Computed values

When the (100) surface of YTaO4 [I41md] (10.4 Å thick layer) is calculated with rMS-RPBEl, the ionization energy is 6.44 eV.
When the (110) surface of In2Ti2O7 [C2/m] (10.4 Å thick layer) is calculated with hybrid DFT (HSE06), the ionization energy is 8.13 eV.
We ran DFT (r2SCAN) on a (110) slab of LiCl (~12 Å thick, outermost Li replaced by Na) and found that its ionization energy is 5.36 eV.
When the (100) surface of In4GaAs4Sb [I-4m2] (8.6 Å film) is calculated with DFT-PBEsol, the ionization energy is 4.66 eV.
When the (100) surface of RbNa4I5 [C2/m] (13.4 Å film) is calculated with DFT-PBEsol, the ionization energy is 5.87 eV.
We ran MS-B86bl on the (110) surface of LaAgInGa [F-43m] (5.0 Å thick layer) and found that its ionization energy is 3.22 eV.
When the (010) surface of KCl2 [C2/m] (8.6 Å thick layer) is calculated with TASK, the ionization energy is 6.22 eV.
When the (010) surface of InAl3P2As2 [Cm] (10.0 Å film) is calculated with DFT (r2SCAN), the ionization energy is 5.68 eV.
We ran rVV10 on a sheet of Ag2TeI6 [P-31m] (4 layers) and found that its ionization energy is 5.77 eV.
When the (110) surface of CaSn2S3 [I4/mmm] (5.7 Å thick layer) is calculated with DFT-PBEsol, the ionization energy is 4.20 eV.
We ran vdW-DF-cx on a (100) slab of Cs2MoOF5 (~10 Å thick ({110} of the parent cubic lattice), outermost F replaced by Br) and found that its ionization energy is 4.97 eV.
We ran HLE16 on the (110) surface of MgZn2Te3 [C2221] (11.8 Å thick layer) and found that its ionization energy is 6.98 eV.
When the (100) surface of CaTl2Br4 [C2/m] (6.1 Å thick layer) is calculated with DFT (LDA), the ionization energy is 6.56 eV.
We ran hybrid DFT (HSE06) on the (11-20) surface of AcTlSe2 [R-3m] (9.0 Å thick layer) and found that its ionization energy is 4.66 eV.
We ran DFT (r2SCAN) on the (11-20) surface of Ga3N2P [P3m1] (10.2 Å thick layer) and found that its ionization energy is 4.82 eV.
We ran DFT-PBEsol on the (010) surface of MgCdSe2 [Cm] (6.4 Å thick layer) and found that its ionization energy is 5.87 eV.
When the (001) surface of RhAsTe [P213] (12.3 Å thick layer) is calculated with OFR2, the ionization energy is 4.78 eV.
We ran SCAN+rVV10 on the (11-20) surface of InAl3P2Sb2 [P3m1] (4.2 Å thick layer) and found that its ionization energy is 5.67 eV.
As measured, CaSnO3 (Pnma) has an ionisation energy of 8.207 eV (film, 17 nm, in situ UPS). When the (10-11) surface of CaSnO3 [R-3] (18.2 Å thick layer) is calculated with r2SCAN+rVV10+SOC, the ionization energy is 5.24 eV.
We ran sX-LDA on the (100) surface of InAl2P2Sb [I-4m2] (4.1 Å thick layer) and found that its ionization energy is 5.38 eV.
We ran SG4 on the (100) surface of CaCu2O3 [Pmmn] (4.1 Å thick layer) and found that its ionization energy is 4.57 eV.
We ran sX-LDA on the (11-20) surface of Rb2KRhCl6 [P-3m1] (10.5 Å thick layer) and found that its ionization energy is 7.16 eV.
We ran DFT-PBEsol on the (11-20) surface of PdAs2O6 [P-31m] (4.9 Å film) and found that its ionization energy is 7.42 eV.
When the (100) surface of ZrTi2SiO8 [Cmmm] (9.5 Å thick layer) is calculated with HISS, the ionization energy is 8.54 eV.
We ran hybrid DFT (HSE06) on the (010) surface of InGaNAs [Cm] (9.2 Å film) and found that its ionization energy is 4.74 eV.
We ran r2SCAN+rVV10 on a free-standing 2D crystal of FeMoO4Cl [P4/nmm] (thickness 1 layer) (remark: not the ground state) and found that its ionization energy is 8.40 eV.
When the (001) surface of Pb2SSe [I41/amd] (9.0 Å thick layer) is calculated with DFT (r2SCAN), the ionization energy is 4.53 eV.
We ran r2SCAN+D3(BJ)-ATM on the (010) surface of Sr2GeO4 [Fddd] (7.8 Å film) and found that its ionization energy is 5.57 eV.
We ran hybrid DFT (HSE06) on the (010) surface of wolframite-type GaTaO4 (11.2 Å thick layer) and found that its ionization energy is 8.63 eV.
We ran HISS on the (010) surface of RbLiCdS2 [C2/m] (8.4 Å thick layer) and found that its ionization energy is 5.51 eV.
When a sheet of InSe2 is calculated with DFT-PBEsol, the ionization energy is 5.53 eV.
When the (100) surface of Ga2AsSb [P21] (7.6 Å film) is calculated with BEEF-vdW, the ionization energy is 4.47 eV.